Simulation summary

DFT (r2SCAN) gives Co2ZrPb (space group Fm-3m) a largest atomic moment of 1.27 μB, a magnetisation of 0.36 T, a size of the spin polarisation at Fermi level of 89 % and a lead of parallel spins over the best other order of 109 meV per magnetic atom. DFT-PBE predicts that TlCu$_{2}$Se$_{2}$ (space group I4/mmm, #139) has an energy of formation of -0.25 eV per atom. Experimentally, TlCu2Se2 (I4/mmm) has a formation enthalpy of -118.6 kJ/mol (298 K, EMF of cells with a Cu+ solid electrolyte).